According to r²SCANh, monoclinic YCd₄O(BO₃)₃ (space group Cm) (r2SCAN-optimized structure) has a calculated minimum vertical gap between the valence and conduction bands of 3.67 eV.
According to GGA-PBE, orthorhombic RbSb (space group P2₁2₁2₁) has a cell length a of 7.357 angstrom, a b of 7.502 angstrom and a c lattice constant of 13.032 angstrom. In experiments on it, a = 7.315, b = 7.197, c = 12.815 Å (on the paper's own axes).
According to B3LYP, half-Heusler ZrNiSn (space group F4̄3m) has a stiffness matrix element C33 of 229 GPa, a stiffness matrix element C44 of 69.6 GPa and a stiffness matrix element C66 of 69.6 GPa.
At the BEEF-vdW level, spinel ZnCr₂Se₄ shows a net magnetization of 0.86 Bohr magnetons per atom. Experiment gives it a saturation moment per atom of 0.8571 μB (spinel, 2 K, magnetisation).